DFT results

Within r2SCAN meta-GGA, Bi2Hf4N3 [P-3m1] is found to have a net spin moment of 0.00 μB/atom.
Within the study of a defect (r²SCAN, against HSE06's band edges, with one trapped carrier's self-interaction removed), the P<sub>S</sub> defect in Li<sub>2</sub>S<sub>4</sub>Zn<sub>3</sub> [#115] is found to have a defect formation energy E<sub>f</sub> (E<sub>F</sub> at midgap, most favorable chemical potentials) of 0.49 eV.
Cu<sub>3</sub>Pd [#225] was studied in DFT (PBE), where its ρ equals 9.54 g/cc, its energy above the convex hull of competing phases equals 46 meV per atom, its cohesive energy per atom equals 3.63 eV atom⁻¹ and its density of states at the Fermi level equals 0.35 per eV per atom.
the Pt contact to InP(110) with 2 monolayers of interfacial MgS was studied in our DFT code (r²SCAN), where its n-type Schottky barrier height equals 1.33 eV.
Within HSE06 hybrid DFT, wurtzite AlSb [#186] is found to have a calculated bandgap energy of 1.64 eV. Experiment gives AlSb (zincblende, F-43m) a band gap of 1.6 eV (0 K).
ScCoNiSi2 [P4/nmm] was studied in r2SCAN meta-GGA, where its ΔE<sub>f</sub> equals -0.76 eV atom⁻¹.
Within r2SCAN meta-GGA, La2Ru2Al [C2/c] is found to have a ΔE<sub>f</sub> of -0.44 eV atom⁻¹.
N<sub>2</sub>SeTi<sub>2</sub> [#164] was studied in r2SCAN meta-GGA, where its ρ equals 5.24 g/cc, its cohesive energy per atom equals 5.80 eV atom⁻¹ and its density of states at the Fermi level equals 0.13 per eV per atom.
Within r2SCAN meta-GGA, alpha-AlLiO<sub>2</sub> is found to have a volume per atom of 8.0 Å^3/atom. Experimentally, AlLiO2 (P41212) has a volume of 10.43 Å³/atom (345 K, diffraction).
BeCs<sub>2</sub>O<sub>4</sub>Si [#216] was studied in r2SCAN meta-GGA, where its ΔE<sub>f</sub> equals -2.56 eV atom⁻¹.
Within r²SCAN+U+rVV10, CrFO [#59] is found to have a volume per atom of 10.7 Å^3/atom.
the (110) FOSc surface [#70] was studied in r2SCAN meta-GGA, where its surface energy σ equals 1.02 J/m².
Within vdW-DF-cx, BiCl<sub>14</sub>Ge<sub>2</sub>Na [#163] is found to have a ρ of 2.46 g/cc and an energy above the convex hull of competing phases of 63 meV per atom.
H|Ge1Si1|H at +0.5% strain with 9×10¹² holes per cm² was studied in VASP (PBE, rigid bands), where its electric-field-induced band gap shift equals 29 meV, its gate voltage equals -0.655 V and its capacitance equivalent thickness equals 1.72 nm.
Within r2SCAN meta-GGA, Ga<sub>3</sub>GeNi<sub>4</sub> [#146] is found to have a ΔE<sub>f</sub> of -0.36 eV atom⁻¹.
Within DFT (PBE), BaPt [#194] is found to have a ρ of 8.89 g/cc, an energy above the convex hull of competing phases of -58 meV per atom, a cohesive energy per atom of 4.51 eV atom⁻¹ and a density of states at the Fermi level of 0.25 per eV per atom.
Within r²SCAN+rVV10, AgSb<sub>2</sub>Te<sub>4</sub> [#160] is found to have a ρ of 6.96 g/cc, a cohesive energy per atom of 2.73 eV atom⁻¹ and a density of states at the Fermi level of 0.557 per eV per atom.
Within r²SCAN+rVV10, BiCl<sub>6</sub>Lu [#148] is found to have a volume per atom of 27.1 Å^3/atom.
Within HSE06 hybrid DFT, CdCl2-type Br<sub>2</sub>Cd is found to have a calculated bandgap energy of 4.02 eV. As measured, Br2Cd (R-3m) has an optical gap of 4.96 eV (lowest exciton absorption band).
C<sub>8</sub>Cs<sub>3</sub> [#187] was studied in r²SCAN+rVV10, where its ΔE<sub>f</sub> equals -0.05 eV atom⁻¹.
Within our DFT code (r²SCAN), ZnTe, doped with 10^18.2 cm⁻³ As, grown at 250 °C with anion share 0.23 and 10^−1 bar of hydrogen, annealed at 250 °C (remark: an upper limit) is found to have a log10 of the compensating charge density in e/cm³ of 12.
RbSe<sub>3</sub>YZn [#63] was studied in the study of doping limits (r²SCAN, against HSE06's band edges), where its Fermi-level limit for hole doping, measured upward from the top of the valence band equals -0.13 eV and its n-type doping limit below the CBM equals 0.61 eV.
RbNb(BO3)2 [R-3m] was studied in r2SCAN meta-GGA, where its E<sub>ST</sub> (electron) equals 0.23 eV, its energy of the self-trapped electron level below the conduction band edge equals 0.95 eV and its depth of the self-trapped electron level on Nb equals 0.95 eV.
Hf2As2S7 [Pm] was studied in r²SCAN+rVV10, where its ρ equals 4.38 g/cc and its cohesive energy per atom equals 4.72 eV atom⁻¹.
Within r2SCAN meta-GGA, BaO<sub>2</sub>Ra [#123] is found to have a calculated bandgap energy of 2.14 eV.
Within r²SCAN+rVV10, against HSE06's band edges, the S<sub>Cl</sub> defect in orthorhombic Cl<sub>3</sub>CsPb [#62] is found to have a depth of the defect's deepest level from the nearer band edge of 1.03 eV, a donor energy level below the bottom of the conduction band of 3.14 eV and an energy of the defect's acceptor level (E<sub>VBM</sub> = 0) of 1.03 eV.
Within our DFT code (PBEsol), a layer of silicon 34 nm thick, doped with 4×10²⁰ cm⁻³ arsenic on a substrate with 1×10¹⁸ cm⁻³ boron and held at 1250 °C for 0.01 s with the interstitial concentration scaled by a factor of 3 is found to have a R<sub>sheet</sub> of 161 Ω/sq and an electrically active surface concentration of 25.4 10¹⁹ cm⁻³.
the (010) Fe<sub>4</sub>LiMgP<sub>4</sub> surface [#65] was studied in RPBE, where its activation barrier E<sub>a</sub> for dissociating gaseous N<sub>2</sub> on the surface, calculated with the RPBE functional equals 2.30 eV, its DFT-RPBE N<sub>2</sub> dissociation barrier relative to the adsorbed molecule equals 2.62 eV, its RPBE transition-state energy for N<sub>2</sub> dissociation equals 2.30 eV, its DFT-RPBE adsorption energy E<sub>ad</sub> of molecularly adsorbed N<sub>2</sub> equals -0.33 eV and its RPBE dissociative adsorption energy of N<sub>2</sub> (adjacent fragments) equals 0.74 eV.
La2Mg3Ag [P4332] was studied in r2SCAN meta-GGA, where its ΔE<sub>f</sub> equals -0.18 eV atom⁻¹.
Within r²SCAN+rVV10, BiNbRu [#139] is found to have a ΔE<sub>f</sub> of 0.00 eV atom⁻¹.
half-Heusler HfIrSb [F-43m] was studied in r²SCAN+D4, where its volume per atom equals 20.7 Å^3/atom.
Within our DFT code (PBEsol), HfO2: monoclinic HfO2 with 1 Si added, and 1 Hf and 2 O removed, in charge state +2, structure 55811d is found to have a ΔE vs. initial structure of -0.28 eV.